First-principles data

Sr2Fe2O5 [C2/c] was studied in r²SCAN+rVV10, where its computed electronic band gap equals 1.75 eV. Experiment gives Sr2Fe2O5 (Ima2) a band gap of 2.0 eV (film, optical transmission edge).